Computed values

Task: estimate the PET-OMat-S (machine-learned potential) result for ordered SnS$_{0.5}$Se$_{0.5}$ in #14 (remark: doubtful: it includes the strain energy of another functional's geometry).
Answer: E$_{form}$ -0.4 eV/atom

Task: estimate the GGA-PBEsol result for the cadmium mercury zinc telluride Cd$_3$HgZnTe$_5$ in #8.
Answer: atomic volume 33 Å³ per atom

Q: What does r2SCAN+D3(BJ) give for GaBP$_2$ in #115?
A: The atomic volume is 16 Å³ per atom.

Task: estimate the PET-OMAD-S (machine-learned potential) result for a sheet of TiSnSSe3 (-1% uniaxial strain along a shortest lattice vector).
Answer: lowest zone-center optical phonon frequency (negative if imaginary) 51.03 1/cm

Q: What does GGA-PBEsol give for the cobalt nickel silicide Co$_3$NiSi$_4$ in #146 (in the unit cell of Co$_3$PdSi$_4$)?
A: The average distance from each atom to its closest neighbor is 2.346 angstrom and the average Ni-site bond length (13 nearest neighbors) is 2.579 angstrom.

Q: What does r²SCAN give for the cadmium lead sulfide CdPbS$_2$ in #115 (in the unit cell of CdHgS$_2$)?
A: The calculated energy gap is 0.9 eV.

Q: What does PET-MAD-S 1.6+D3(BJ) (machine-learned potential) give for ordered MoS$_{1.5}$Se$_{0.5}$ in #11?
A: The energy relative to the ordered Pmm2 structure is 0.721 meV/atom.

Task: estimate the rVV10 result for the lead ruthenium tin oxide PbRu$_2$SnO$_6$ in #123 (remark: doubtful).
Answer: net spin moment 0.3 Bohr magnetons per atom

Q: What does PET-MAD-S 1.6 (machine-learned potential) give for the strontium iridium oxide Sr$_2$IrO$_4$ in #139 (under 3 GPa)?
A: The atomic volume is 14 Å³ per atom.
In the lab, Sr2IrO4 (I41/acd) at ambient pressure shows a volume of 13.89 Å³/atom (diffraction).

Task: estimate the GGA-PBEsol result for the iron gallium antimonide Fe$_2$GaSb in #31.
Answer: atomic volume 15 Å³ per atom

Q: What does GGA-PBEsol give for the tantalum phosphide TaP in #186?
A: The density ρ is 9.455 g/cm^3, the average distance from each atom to its closest neighbor is 2.403 angstrom, the a-axis lattice constant is 3.322 angstrom, the lattice parameter c is 7.789 angstrom and the average P-site bond length (4 nearest neighbors) is 2.423 angstrom.
Experimentally, TaP (NbAs type, I41md) has a density of 10.9 g/cm³.

Q: What does HSE give for the hafnium titanium vanadium oxide HfTi$_2$VO$_8$ in #3 (+1.6% biaxial strain in (010), no Poisson relaxation)?
A: The net spin moment is 0.1 Bohr magnetons per atom.

Task: estimate the GGA-PBE result for the Au-In compound AuIn$_2$ in #225 (biaxially strained by +0.5% in the (001) plane).
Answer: atomic volume 25 Å³ per atom
In the lab, unstrained AuIn2 (Fm-3m) shows a volume of 22.91 Å³/atom (diffraction).

Q: What does SevenNet-0+D3(BJ) (machine-learned potential) give for ordered InAs$_{0.2}$Sb$_{0.8}$ in #44?
A: The lowest zone-center optical phonon frequency (negative if imaginary) is 32.02 1/cm.

Q: What does GGA-PBE give for Nb5Si3 in I4/mcm?
A: The average DOS within approximately ±0.4 eV of the Fermi level is 0.427 states/eV per atom.

Q: What does GGA-PBE give for the zinc hafnium oxide ZnHfO$_3$ in #8?
A: The density ρ is 7.811 g/cm^3, the average distance from each atom to its closest neighbor is 1.983 angstrom, the a-axis lattice constant is 13.87 angstrom, the unit-cell edge length b is 3.336 angstrom, the lattice parameter c is 5.426 angstrom and the β (conventional cell) is 98.67 deg.